* (11-20)-oriented Ba<sub>2</sub>RhNi surface (space group R3m, no. 160), 4.2 Å film: HISS electronic density of states near the Fermi level (within about 0.2 eV) 0.496 states/eV per atom, electron spin polarization in an energy window around E<sub>F</sub> -3.99 %, maximum local spin moment 1.026 μB
* (110)-oriented V<sub>4</sub>CrMn surface (space group P4/mmm, no. 123), 4.1 Å film: HSE12s electronic density of states near the Fermi level (within about 0.2 eV) 1.128 states/eV per atom
* (110)-oriented Zr<sub>2</sub>TaFe surface (space group P4mm, no. 99), 4.4 Å film: DFT (PBEsol) electronic density of states near the Fermi level (within about 0.2 eV) 1.252 states/eV per atom, maximum local spin moment 0.000 μB
* (0001)-oriented RhPt<sub>3</sub>Sb<sub>8</sub> surface (space group R-3, no. 148), 7.4 Å film: DFT (PBEsol) electronic density of states near the Fermi level (within about 0.2 eV) 0.609 states/eV per atom
* Co (space group P6/mmm): hybrid DFT (HSE06) (remark: doubtful: the run may have ended in a false, metastable or unconverged electronic or spin state) electronic density of states near the Fermi level (within about 0.2 eV) 0.663 states/eV per atom, electron spin polarization in an energy window around E<sub>F</sub> -70.72 %, maximum local spin moment 2.150 μB [expt.: Co (P63/mmc): ordered moment 1.71 μB (powder, for Co)]
* BaSrGe<sub>2</sub> (space group Pmc2<sub>1</sub>, no. 26): DFT (PBEsol) electronic density of states near the Fermi level (within about 0.2 eV) 0.334 states/eV per atom, Hill shear modulus 26.39 GPa, isotropic Young's modulus in the Voigt–Reuss–Hill (VRH) scheme 64.65 GPa, ν<sub>VRH</sub> 0.225, isotropic aggregate V<sub>P</sub> 3.784 km s⁻¹, transverse acoustic velocity v<sub>T</sub> in polycrystalline form 2.255 km s⁻¹
* Ir<sub>8</sub>Co (space group I4/mmm, no. 139): DFT (r2SCAN) electronic density of states near the Fermi level (within about 0.2 eV) 0.961 states/eV per atom, Hill shear modulus 224.7 GPa, isotropic Young's modulus in the Voigt–Reuss–Hill (VRH) scheme 559.6 GPa, elastic constant C<sub>11</sub> 688.3 GPa, elastic constant C<sub>12</sub> 165.8 GPa, elastic constant C<sub>13</sub> 245.0 GPa
* Ni2In3 (space group P-3m1), (11-20) surface, 8.7 Å film: hybrid DFT (HSE06) electronic density of states near the Fermi level (within about 0.2 eV) 0.355 states/eV per atom
* CaAgCuSi<sub>2</sub>, slab cut parallel to the (100) plane, about 8 Å thick: DFT (r2SCAN) electronic density of states near the Fermi level (within about 0.2 eV) 0.325 states/eV per atom
* (100)-oriented SrAu<sub>2</sub>Al<sub>2</sub> surface (space group I4/mmm, no. 139), 8.6 Å film: r2SCAN+SOC electronic density of states near the Fermi level (within about 0.2 eV) 0.552 states/eV per atom
* HfPd4Zn5 (space group P4/mmm), (101) surface, 12.1 Å film: DFT (PBEsol) electronic density of states near the Fermi level (within about 0.2 eV) 0.432 states/eV per atom
* (110)-oriented BaSr<sub>2</sub>Zn surface (space group P4mm, no. 99), 11.4 Å film: DFT (r2SCAN) (remark: doubtful) electronic density of states near the Fermi level (within about 0.2 eV) 1.233 states/eV per atom
* (100)-oriented Co<sub>5</sub>Ag<sub>3</sub> surface (space group Imm2, no. 44), 5.3 Å film: DFT (r2SCAN) electronic density of states near the Fermi level (within about 0.2 eV) 0.543 states/eV per atom, electron spin polarization in an energy window around E<sub>F</sub> -22.41 %, maximum local spin moment 2.122 μB
* Sn<sub>2</sub>S<sub>2</sub>SeTe (space group Pm, no. 6), 2D form, 2 layers: rev-vdW-DF2 electronic density of states near the Fermi level (within about 0.2 eV) 0.230 states/eV per atom
* (001)-oriented Nb<sub>6</sub>Mo<sub>5</sub>Cu surface (space group Immm, no. 71), 13.5 Å film: BEEF-vdW electronic density of states near the Fermi level (within about 0.2 eV) 0.896 states/eV per atom
* (110)-oriented MgMn<sub>2</sub>Rh<sub>3</sub> surface (space group P4/mmm, no. 123), 8.5 Å film: hybrid DFT (HSE06) electronic density of states near the Fermi level (within about 0.2 eV) 0.400 states/eV per atom, electron spin polarization in an energy window around E<sub>F</sub> 29.97 %, maximum local spin moment 4.409 μB
* Ta5Pd (space group Cmmm), (100) surface, 6.9 Å film: DFT (r2SCAN) electronic density of states near the Fermi level (within about 0.2 eV) 1.177 states/eV per atom
* (10-11)-oriented Sb<sub>3</sub>Te<sub>2</sub> surface (space group R-3m, no. 166), 10.9 Å film: SCAN+rVV10 electronic density of states near the Fermi level (within about 0.2 eV) 0.296 states/eV per atom
* (100)-oriented VZnGa<sub>2</sub> surface (space group I-4m2, no. 119), 3.6 Å film: hybrid DFT (HSE06) (remark: doubtful: the cells may be in different spin or electronic states, so their differences needn't come from the stated change) electronic density of states near the Fermi level (within about 0.2 eV) 0.392 states/eV per atom
* Sc<sub>5</sub>Sb<sub>4</sub>Se (space group Immm, no. 71): DFT (LDA) electronic density of states near the Fermi level (within about 0.2 eV) 0.281 states/eV per atom
* Pd<sub>7</sub>Cu<sub>5</sub>, slab cut parallel to the (100) plane, about 7 Å thick ({10-10} on the underlying hexagonal axes), with Zn for the outermost Cu: MGGAC electronic density of states near the Fermi level (within about 0.2 eV) 0.863 states/eV per atom
* Pt3In2Sb (space group Cmcm), (010) surface, 3.5 Å film: DFT (r2SCAN) electronic density of states near the Fermi level (within about 0.2 eV) 0.338 states/eV per atom
* TiPt, slab cut parallel to the (110) plane, about 8 Å thick, with Au for the outermost Pt: HISS electronic density of states near the Fermi level (within about 0.2 eV) 0.415 states/eV per atom
* ScGe2 (space group Cmcm), (100) surface, 3.9 Å film: HISS electronic density of states near the Fermi level (within about 0.2 eV) 0.679 states/eV per atom